Calculated properties

PtNi3Si4 in Cmmm, on the lattice of PtNi3Al4 / PBEsol / nearest-neighbor distance averaged over all atoms 2.485 Å / Si-site bond length averaged over the 14 nearest neighbours 2.695 Å
In$_5$GaSe$_6$, atomically thin sheet, +3% biaxial strain in its plane / PBEsol / E$_{vac}$ − E$_{CBM}$ 4.67 eV
Cr$_3$Fe$_3$Ir$_2$ in P$\bar{6}$m2 / r2SCAN+rVV10 / ΔH$_f$ 0.25 eV atom⁻¹
Zr$_4$CN$_3$ in R$\bar{3}$m / PBEsol / ΔH$_f$ -1.73 eV atom⁻¹
rock-salt RbCl in Fm-3m, +3% biaxial strain in the (001) plane, other dimensions held / PBEsol / total energy per atom referenced to zero strain 7.035 meV per atom / mean in-plane normal stress in the tension-positive convention 1.059 GPa
BaSnTi$_2$O$_6$ in Imm2 / PBEsol / hole eff. mass (directional harmonic avg.) 0.859 m_0
CoRu2 in Fm-3m, on the lattice of CoCu2 / PBEsol / nearest-neighbor distance averaged over all atoms 2.352 Å / Ru-site bond length averaged over the 4 nearest neighbours 2.352 Å
HfZrAlN$_3$ in P3m1 / PBE / volume per atom 10.9 A^3/atom
NiPd in R$\bar{3}$m / LDA / net spin moment 0.51 μB per atom
CrTi$_2$VC$_4$ in C2/m / GFN1-xTB (tight binding) / volume per atom 8.6 A^3/atom
LiScAs$_2$O$_7$ in C2 / LDA (remark: doubtful) / hole eff. mass (directional harmonic avg.) 3.485 m_0
SnMgO$_2$ in P4mm / PBE+D3(BJ) / volume per atom 17.1 A^3/atom
NbTi in Pm$\bar{3}$m / PBEsol / volume per atom 16.7 A^3/atom
Zn2SnGeO6 in R3, +0.8% biaxial strain in the (0001) plane / MACE-MPA-0 (machine-learned potential) / total energy per atom referenced to zero strain 1.570 meV per atom / mean in-plane normal stress in the tension-positive convention 2.886 GPa
Al2PSb in P3m1 / LDA / hole eff. mass (directional harmonic avg.) 0.268 m_0
Co$_3$Ni in P2/m, +1.5% uniaxial strain along [001], other dimensions held / PBEsol / nearest-neighbor distance averaged over all atoms 2.445 Å / shortest Ni nearest-neighbour distance 2.449 Å / distance from Ni to its farthest first-shell neighbor 2.481 Å
TiAl3-type TaGa$_3$ / PBEsol / volume per atom 15.6 A^3/atom [experiment: volume = 16.05 Å³/atom (diffraction)]
BiSbS$_3$ in Cm / PBE+D3(BJ) / volume per atom 24.2 A^3/atom
Hg3SSeTe in P3m1 / MACE-MPA-0 (machine-learned potential) / lowest zone-centre optic mode frequency (negative when imaginary) 21.31 1/cm
L10 CoPt / MACE-MPA-0 (machine-learned potential) / B$_0$ 237 GPa
ScTaO$_4$ (scandium tantalate) in P$\bar{4}$m2 / PBE / hole eff. mass (directional harmonic avg.) 1.306 m_0
KNaSi$_7$ in P3m1 / PBE / density 2.364 g/cm3 / nearest-neighbor distance averaged over all atoms 2.644 Å / lattice parameter a 6.206 Å / lattice constant c 5.447 Å / average distance from the Si site to its first coordination shell 2.847 Å
Cu$_3$Se$_2$ in Cmm2, -3.6% biaxial strain in the (001) plane, other dimensions held / PBE (remark: doubtful: it relaxed to a cell whose proportions differ from the given one's by over 8%) / average DOS within approximately ±0.2 eV of the Fermi level 0.795 states/eV per atom / total energy per atom referenced to zero strain 23.89 meV per atom / mean in-plane normal stress in the tension-positive convention -6.317 GPa
AuInO$_2$ in P4/mmm / MACE-MPA-0 (machine-learned potential) (remark: doubtful: it includes the strain energy of another functional's geometry) / ΔH$_f$ -0.33 eV atom⁻¹